DFT (PBE) gives magnesium metagermanate (C2/c, no. 15) an average volume per atom of 12.2 Å^3/atom. As measured, MgGeO3 (C2/c) has a volume of 10.88 Å³/atom (293 K, diffraction).